According to HSE06, ZrCl4 [P2/c] has a calculated band gap of 4.8 eV.

At the PBE level, Zn3Cd3S2Se2Te2 [Pm] (1 + 1 superlattice) shows a calculated band gap of 0.5 eV.

At the PBE+D3(BJ) level, MoWSe3Te [P3m1] (1 + 1 superlattice) shows a density of 8.557 g/cm³, a mean distance to the nearest neighbour of 2.566 Å, a lattice constant a of 3.331 Å, a lattice constant c of 13.01 Å, a mean distance from W to its 6 nearest neighbours of 2.546 Å and a mean distance from Mo to its 6 nearest neighbours of 2.615 Å.

According to PET-OMAD-S (machine-learned potential), CuAu-ordered Ga2AsP (superlattice with 1/1 periodicity) has a volume of 21 Å³/atom.

According to LDA, MoWGe2Si2 [No. 38] (superlattice with 1/1 periodicity) has a density of 9.573 g/cm³, a mean distance to the nearest neighbour of 2.612 Å, a lattice constant a of 4.577 Å, a lattice constant b of 4.580 Å, a lattice constant c of 7.963 Å and a mean distance from W to its 10 nearest neighbours of 2.644 Å.

At the r2SCAN level, CdMg3S4 [No. 8] shows an energy of formation of -1.4 eV/atom.

According to rev-vdW-DF2, SnGe3S2Se2 [No. 6] has a mean electron mass of 0.24 m_e.

According to PBE+D3(BJ), a sheet of Y2Te2Se (double layer, interlayer rotation 180°, Te–Te eclipsed across the interface) has a binding energy of the two layers of 0.257 J/m².

At the PET-OMat-S (machine-learned potential) level, SnCdSeS [R3m] (1 + 1 superlattice) shows a volume of 24 Å³/atom.

At the PBEsol level, Fe2PtPd [No. 47] shows a net moment of 1.6 μB/atom.

According to PET-OMat-S (machine-learned potential), LaGdPt2Bi2 [No. 115] (superlattice with 1/1 periodicity) has a shear modulus (Hill average) of 36.12 GPa, a Young's modulus (Hill average) of 94.47 GPa, a Poisson's ratio (Hill average) of 0.308, a longitudinal speed of sound in a polycrystal of 3.398 km/s, a transverse speed of sound in a polycrystal of 1.791 km/s and an elastic Debye temperature of 198.4 K.

According to PBE0, Pb3CdS4 [No. 166] has a calculated band gap of 1.6 eV.

As measured, FeCoNi (alloy, Fm-3m) has a bulk modulus of 177 GPa (from single-crystal sound velocities). At the EAM (force field) level, FeCoNi [No. 26] (superlattice with 2/2 periodicity) shows a bulk modulus of 153 GPa.

At the LDA level, a sheet of ZrTe2 (two layers, parallel, Te over Zr) shows a density of states within about 0.2 eV of the Fermi level of 0.328 states/eV per atom.

According to LDA, Y2Al2SiGe [No. 12] (superlattice with 2/2 periodicity) has an energy of formation of -0.7 eV/atom.

At the SCAN level, tungsten mononitride (WN) [No. 194] shows a density of states within about 0.4 eV of the Fermi level of 0.405 states/eV per atom.